First-principles data

Crystal & Space group & Case & Theory & Result & experimental value \\
\hline
LiB & No. 194 & - & r2SCAN+rVV10, with faces that a learned potential relaxed and DFT didn't & 5 nm particle formation energy from slabs optimized with a machine learning potential rather than DFT -0.107 eV atom⁻¹ & - \\
Mg$_3$Te$_2$I$_2$ & No. 166 & - & r²SCAN & magnetic moment 0.00 μB per atom & - \\
V$_5$NiRh$_2$ & No. 115 & (112)-oriented surface & r²SCAN & E$_{vac}$ − E$_F$ 4.19 eV & - \\
Mg8InTe6Se3 & P1 & - & HSEsol & magnetic moment 0.00 μB per atom & - \\
Au3GaAl8 & R3m & - & r²SCAN & mean atomic volume 18.4 A^3/atom & - \\
LaYB2O6 & P-1 & - & HSE06 & calculated bandgap 6.79 eV & - \\
Pt$_5$Ag & No. 59 & - & r²SCAN & mean atomic volume 15.6 A^3/atom & - \\
Ba$_2$MgO$_2$Cl$_2$ & No. 139 & - & r²SCAN & density 4.67 g/cc; cohesion energy 4.90 eV atom⁻¹ & - \\
Pt$_2$TlIn & No. 187 & - & r²SCAN & bulk modulus B$_0$ 119 GPa & - \\
BaIrF$_6$ & No. 148 & - & r²SCAN & formation energy from the elements -2.73 eV atom⁻¹ & - \\
LiNbO3-type MgTiO$_3$ & No. 161 & - & r²SCAN & bulk modulus B$_0$ 176 GPa & MgTiO3 (R-3): bulk modulus = 161 GPa (single crystal, high-pressure single-crystal X-ray diffraction) \\
Ta$_3$Ir$_4$Al$_2$Sb$_3$ & No. 42 & - & r2SCAN+rVV10 & magnetic moment 0.00 μB per atom & - \\